formula; space group; case; functional; remark; result; experimental value
orthorhombic K2SnBr3I3; Fmm2, orthorhombic; -; PBE; -; theoretical smallest direct gap 0.476 eV; -
InGa3Se3S; P3m1; -2% biaxial strain in the (0001) plane; PET-OMat-S+D3(BJ) (machine-learned potential); without LO-TO splitting; ω_max(Γ) 322 cm^-1; -
trigonal SrMn2As2; P-3m1, trigonal; -; WC; not the ground state; "density of states within about 0.2 eV of the Fermi energy 0.731 states/eV per atom; near-E_F spin polarization 0.49 %; maximum spin magnetic moment on a single atom 2.291 μ_B"; SrMn2As2 (trigonal CaAl2Si2-type, P-3m1): ordered moment = 3.6 μB (for Mn, neutron diffraction)
tetragonal PtCu; P4/mmm, tetragonal; -; MEAM (force field); -; relative energy E_rel (reference: Amm2 structure) -274.3 meV/atom; -